According to DFT (PBE), YScGaN3 [P3m1] (-3% biaxial strain in the (0001) plane) has a calculated minimum vertical band gap of 1.611 eV.
At the PBE0@PBE level, a two-dimensional crystal of ordered In0.5Ga0.5Se (lattice parameters set to InGaS2 values) (remark: doubtful) shows a CBM depth below vacuum of 3.30 eV.
According to DFT (PBE), SnSiO4 [C2221] (+2.4% uniaxial strain along [100]) has a total (electronic + ionic) dielectric constant of 5.3.
At the PET-OMAD-S (machine-learned potential) level, zincblende gallium(III) nitride [F-43m] shows a G_VRH of 100.1 GPa, an aggregate Young's modulus Y (VRH) of 253.3 GPa, a relative energy vs. the wurtzite polymorph of 4.75 meV atom⁻¹, a ν (Hill average) of 0.265, an empirically predicted hardness HV of 15.12 GPa and a polycrystalline longitudinal elastic wave velocity vl of 7.159 km/s. When it is measured, the Knoop hardness is 1830 kgf/mm² (zincblende). When GaN (F-43m) is measured, the Young's modulus is 293 GPa (film, Berkovich nanoindentation). When GaN (P63mc) is measured, the shear modulus is 123 GPa (isotropic average of measured elastic constants), the Poisson's ratio is 0.18 (single crystal, 298 K) and the longitudinal speed of sound is 7.799 km/s (single crystal, average of measured single-crystal elastic constants).
According to PET-OMat-S (machine-learned potential), Fe2 Pd3 Pt3 [P4mm] (+0.8% equibiaxial strain in (001)) has a volume per atom of 14.9 Å^3/atom.
According to DFT (PBEsol), β-MoSi2 [P6222] (+2.4% uniaxial strain along [1-100], other dimensions held) has an average nearest-neighbor distance of 2.557 Å, a minimum distance from Mo to its nearest neighbors of 2.567 Å and a maximum distance from Mo to its first-shell neighbors of 2.730 Å.
According to PET-MAD-S 1.6 (machine-learned potential), Al1 B1 Ga1 N3 [P3m1] (at 10 gigapascals) has a min. optical phonon freq. at Γ (imag. as negative) of 147.5 cm⁻¹.
At the r²SCAN+D3(BJ) level, AuBr (gold monobromide) [P4_2/ncm] (+2.4% equibiaxial strain in (001), other strain components zero) shows an electron effective mass of 0.73 m_0.
According to GW (G0W0 from PBEsol), h-BN [P63/mmc] (+1.5% biaxial strain in the (0001) plane) has a calculated band gap Eg of 4.92 eV. Experiment gives unstrained BN (hexagonal, P63/mmc) a band gap of 5.8 eV (direct).
According to SevenNet-0 (machine-learned potential), ordered HgS0.5Se0.5 [P3m1] (-2% equibiaxial strain in (0001)) has a min. optical phonon freq. at Γ (imag. as negative) of 21.13 cm⁻¹.
At the MACE-MPA-0+D3(BJ) (machine-learned potential) level, In2 La1 O6 P1 [P-3m1] (remark: without LO-TO splitting) shows a highest phonon wavenumber at q = 0 (without LO–TO splitting) of 567 cm⁻¹.
According to DFT (PBEsol), C3 Nb4 Ta2 [C2/m] (ordered, space group C2/m, 44% unlike pairs) has a formation energy of -0.59 eV atom⁻¹.